Computed values

Ta2Ru (space group Fmmm, #69) by GGA-PBEsol → volume 16.2 Å³/atom
TaNbGe (space group Fmmm), -2% uniaxial strain along [001] by r2SCAN+D3(BJ)+SOC → volume 16.5 Å³/atom
NbPt (space group Pmma) by HSE06 → mean density of states in a window of roughly ±0.4 eV centred on EF 0.657 states/eV per atom
Sc3Ru2Cu (space group P4/mmm) by r²SCAN → electron-phonon resistivity at 300 K 10.1 micro-ohm cm
Cu4Si (space group Cmmm) by GGA-PBEsol → volume 12.7 Å³/atom
rock salt ScSe, (001)-plane biaxial strain: -1% by WC → mean density of states in a window of roughly ±0.2 eV centred on EF 0.613 states/eV per atom, mean Fermi velocity ⟨vF⟩ 6.473 10⁵ m/s
ZrTiTe4 (space group P2/m, #10), -3% strain along [001], no Poisson relaxation by r2SCAN+D3(BJ) → ΔE vs. the undeformed cell 7.319 meV/atom, uniaxial stress (+ tensile, − compressive) -2.772 GPa
Li2HgGeS2Se2 (space group C2, #5) by LDA (remark: doubtful) → reciprocal of the direction-averaged inverse hole effective mass 0.427 m₀
VF2Cl2 (space group P2/c, #13), P = 3 GPa by HISS → theoretical band gap 2.66 eV
Zr2MoC2N (space group P-3m1, #164) by OFR2 → mean density of states in a window of roughly ±0.2 eV centred on EF 0.356 states/eV per atom
α-cristobalite SiO2 (space group P41212, #92) by r²SCAN (remark: without LO-TO splitting) → ω_max(Γ) 1203 cm⁻¹; vs experimental value: highest zone-centre phonon = 1196 cm⁻¹ (powder, infrared spectroscopy)
MgCdSTe (space group R3m), +2% biaxial strain in the (0001) plane, other dimensions held by PET-OMAD-S (machine-learned potential) → ΔE vs. the undeformed cell 7.446 meV/atom, average of the two in-plane principal stresses (tension taken as positive) 1.998 GPa